Relaxed structures from a DFT study of B on O's site in MgAl2O4 (Fd-3m)

They can include metastable forms and reference structures, such as a clean host or a free molecule. Learned potentials proposed many of the starting structures, and made any amorphous part.

A periodic cell (Al24BMg12O47, charge +3), relaxed in r2SCAN with forces of up to 0.24 eV/Å left:
84
Lattice="-8.0847 -4.0424 4.0424 -4.0424 4.0424 8.0847 -4.0424 8.0847 -4.0424" pbc="T T T"
Al -4.031 6.036 -2.059
O -5.943 6.146 -1.937
O -4.127 6.142 -0.15
O -9.984 3.941 -0.083
O -5.915 7.976 -0.146
Al -2.031 1.994 -0.016
Al -8.077 4.05 0.019
Al -6.021 6.047 -0.037
O -3.955 1.898 0.097
O -6.172 4.155 0.118
O -7.97 5.973 0.157
Mg -7.063 0.992 1.011
Mg -11.093 5.086 1.046
Mg -7.011 9.099 0.986
O -3.951 0.078 1.892
O -2.171 1.846 1.868
O -10.213 1.882 1.9
O -7.972 4.188 1.945
O -6.061 5.951 1.894
Al -10.073 -0.013 2.027
Al -2.031 -0.032 1.977
Al -4.064 1.977 2.005
Al -6.009 4.022 2.008
Al -7.858 6.047 2.012
O -8.177 -0.112 2.137
O -5.971 2.124 2.135
O -12.221 3.904 2.092
O -4.116 3.894 2.143
O -8.149 7.925 2.13
B -11.178 6.955 2.916
Mg -5.036 -1.03 3.015
Mg -9.055 2.957 3.029
Mg -4.961 7.109 2.999
O -10.194 7.842 3.792
O -8.179 -1.925 3.935
O -4.153 2.107 3.944
O -5.96 3.921 3.92
O -11.946 6.143 3.884
O -8.144 6.174 3.881
O -9.969 -0.133 3.961
Al -8.073 -0.061 3.997
Al -6.066 2.046 4.008
Al -12.11 3.971 3.964
Al -7.93 8.073 4.033
O -10.198 4.136 4.117
Al -4.06 4.05 4.064
O -6.106 8.188 4.129
O -7.975 9.934 4.107
O -6.156 0.094 4.159
O -7.982 1.819 4.236
Al -9.884 5.907 4.185
Mg -11.123 0.989 5.036
Mg -11.154 9.115 5.049
Mg -7.007 5.043 5.076
O -12.019 4.24 5.839
Al -5.848 0.174 5.925
O -10.215 5.963 5.943
O -7.98 8.149 5.894
O -6.174 1.932 5.961
O -3.939 4.157 5.961
O -7.891 -0.148 6.133
Al -8.088 2.103 6.085
Al -10.125 4.005 6.081
O -8.22 3.961 6.138
Al -12.113 6.11 6.135
O -9.995 2.103 6.165
O -14 6.188 6.155
O -5.941 6.183 6.179
O -12.223 7.984 6.188
Mg -9.441 -0.995 7.044
Mg -5.024 3.061 7.094
Mg -9.086 7.085 7.093
O -8.201 2.133 7.944
O -10.024 3.922 7.946
O -12.216 6.183 7.997
Al -10.12 2.023 8.104
Al -8.099 4.052 8.079
Al -14.118 6.072 8.09
O -10.247 0.142 8.243
O -12.021 1.918 8.193
O -6.197 4.132 8.165
O -10.214 1.918 10.006
Al -10.116 0.023 10.132
Al -12.119 2.013 10.103
